Calculated properties

With DFT-r2SCAN, we obtain for Ba4Nb4O11 (barium niobium oxide) (space group P4/mmm, tetragonal) a net magnetization of 0.00 Bohr magnetons per atom.
Calculations on the Hf-Re-Al compound Hf2Re5Al3 (space group R-3m, rhombohedral) with DFT-r2SCAN yield a net magnetization of 0.00 Bohr magnetons per atom.
Calculations on AlPO4 (aluminum phosphate) (space group P21, monoclinic) with r2SCAN0 yield a formation enthalpy of -2.94 eV/atom. As measured, AlPO4 (phase not stated) has a formation enthalpy of -1733.8 kJ/mol (single crystal, 298 K).
With DFT-r2SCAN, we obtain for Co3RhSi2 (cobalt rhodium silicide) (space group P-62m, hexagonal) a mean atomic volume of 11.6 Å3/atom.
Calculations on LuGaO (lutetium gallium oxide) (space group P42/mmc, tetragonal) with DFT-r2SCAN yield a calculated bandgap energy of 0.00 eV.
With r2SCAN+U+rVV10, we obtain for CuMoO4 (copper molybdate) (space group Cmcm, orthorhombic) a net magnetization of 0.00 Bohr magnetons per atom.
Calculations on MnCoSi4 (space group P4/mmm) (double counting: fixed, bands: pbesol, kelvin: 600) with PBEsol+DMFT at 600 K with a fixed double counting yield a smaller of the magnetic-ion shares of the valence and conduction band edge states in DMFT, taken as 0 when no gap exists or a wide band sets it of 0.00 %.
With r2SCAN+U, we obtain for NiFe3O5F (space group P21) a mean atomic volume of 10.3 Å3/atom.
Calculations on LiCo4Mn5Al5P5N20 (space group I-4, tetragonal) with DFT-r2SCAN yield a modulus of rigidity of 98 GPa and a Young's modulus (Y) of 249 GPa.
Calculations on a (310)-oriented surface of PaSc3Ir4Sb4 (protactinium scandium iridium antimonide) (space group P-43m, cubic) with DFT-r2SCAN yield an E_surf of 1.38 J/m².
With r2SCAN+rVV10, we obtain for NiCuCd2Zn2 (space group P4mm) a calculated bandgap energy of 0.00 eV.
Calculations on NaRuO3 (space group Pnma) with DFT-r2SCAN yield a density ρ of 5.38 g/cm³, a formation energy with respect to competing phases of 30 meV/atom and an atomisation energy per atom of 4.56 eV/atom.
With DFT-r2SCAN, we obtain for α-PbO2-type titanium dioxide a mean atomic volume of 10.2 Å3/atom. When TiO2 (P42/mnm) is measured, the volume is 10.41 Å³/atom (diffraction).
Calculations on MgHgNi2O4 (magnesium mercury nickel oxide) (space group P-3m1, trigonal) with r2SCAN+U yield a net magnetization of 0.00 Bohr magnetons per atom.
With G0W0@r2SCAN, before the exciton, we obtain for LiScGeS4 (space group P4122) a calculated fundamental gap from G0W0 without electron–hole interaction of 2.40 eV.
Calculations on PbZr3O2 (lead zirconium oxide) (space group P-4m2, tetragonal) with r2SCAN+rVV10 (remark: the magnetic order is undecided) yield a net magnetization of 0.03 Bohr magnetons per atom.
With DFT-r2SCAN, we obtain for Fe2SBr2 (space group C2/m, monoclinic) a density ρ of 4.72 g/cm³, a formation energy with respect to competing phases of 56 meV/atom and an atomisation energy per atom of 3.59 eV/atom.
With DFT-r2SCAN, we obtain for Co3WN5 (cobalt tungsten nitride) (space group P3m1, trigonal) a density ρ of 7.60 g/cm³, a formation energy with respect to competing phases of 213 meV/atom, an atomisation energy per atom of 5.07 eV/atom and a density of states at the Fermi level of 0.36 per eV per atom.
Calculations on TiV2C2 (titanium vanadium carbide) (space group Immm, orthorhombic) with DFT-r2SCAN yield a modulus of rigidity of 149 GPa and a Young's modulus (Y) of 363 GPa.
With r2SCAN+U, we obtain for La2MgNiO5 (lanthanum magnesium nickel oxide) (space group I4/mmm, tetragonal) a mean atomic volume of 12.9 Å3/atom.
With DFT-r2SCAN, we obtain for Cu2ZrRuO6 (copper zirconium ruthenium oxide) (space group P1, triclinic) a formation enthalpy of -1.72 eV/atom.
With DFT-HSE06, we obtain for KCrTeSe (space group F-43m, cubic) a calculated bandgap energy of 0.81 eV.
Calculations on Ag2In2Te3S (space group C2, monoclinic) with r2SCAN+rVV10 yield a formation enthalpy of -0.37 eV/atom.
Calculations on Sc2SnO4 (space group P21/c) with r2SCAN+rVV10 yield a formation enthalpy of -3.16 eV/atom.